Task: estimate the MS2 result for KLiH2Te2 (Pm) (remark: doubtful).
Answer: hole mass (harmonic mean over directions) 0.896 m_e

Task: estimate the PBE result for B4 MgO (remark: without LO-TO splitting).
Answer: highest zone-center phonon 517 cm⁻¹
Measurements on MgO (rocksalt, Fm-3m) find a highest zone-centre phonon of 401 cm⁻¹ (powder, IR absorption).

Q: What does PET-OMAD-S+D3(BJ) (machine-learned potential) give for RbCdI3 (P6_3mc, no. 186)?
A: The formation energy is -1.21 eV per atom.

Task: estimate the SCAN result for Ge4HfSnO8 (P2/m).
Answer: electron effective mass 0.61 electron masses

Task: estimate the GW (G0W0 from LDA) result for 2H-SiC (-1% equibiaxial strain in (0001)).
Answer: calculated smallest direct gap 5.110 eV
Measurements on unstrained SiC (3C, F-43m) find a smallest direct gap of 6.0 eV (298 K).

Q: What does PET-MAD-S 1.6 (machine-learned potential) give for Mg4GeSiO8 (P3m1)?
A: The volume is 10.7 Å³ per atom.

Q: What does rev-vdW-DF2 give for K3BaSe2Br (P4/mmm, no. 123)?
A: The hole mass (harmonic mean over directions) is 0.478 m_e, the shear modulus (Hill average) is 10.71 GPa, the Young's modulus (Hill average) is 27.20 GPa, the elastic constant C11 is 47.71 GPa and the elastic constant C12 is 6.83 GPa.

Q: What does PBEsol give for MgPb4Se2Te3 (I-4m2, no. 119)?
A: The calculated smallest direct gap is 0.633 eV.

Q: What does PBE+U give for MnPdF4 (I4/mcm, no. 140)?
A: The largest spin moment on one atom is 4.690 μB.

Q: What does PBE give for a two-dimensional structure of PtSSe?
A: The lowest optical phonon at the zone centre (negative if imaginary) is 200.7 cm⁻¹.

Task: estimate the PBE result for LaBiSc2O6 (I-42m, no. 121).
Answer: volume 13.4 Å³ per atom

Q: What does PBEsol give for TiMoSi4 (F222, no. 22)?
A: The density of states within about 0.2 eV of the Fermi level is 0.363 states/eV per atom.

Q: What does optB88-vdW give for TiIr2PtSi4 (Pm, no. 6) (-2% uniaxial strain parallel to [010])?
A: The density of states within about 0.2 eV of the Fermi level is 0.472 states/eV per atom.

Task: estimate the LAK result for a two-dimensional structure of InTe (at the lattice parameters of InSe).
Answer: calculated band gap 1.64 eV

Q: What does PET-OMat-S (machine-learned potential) give for Pb4S2SeTe (P3m1, no. 156)?
A: The formation energy is -0.41 eV per atom.

Task: estimate the r²SCAN result for hexagonal close-packed Ta.
Answer: lowest optical phonon at the zone centre (negative if imaginary) -79.81 cm⁻¹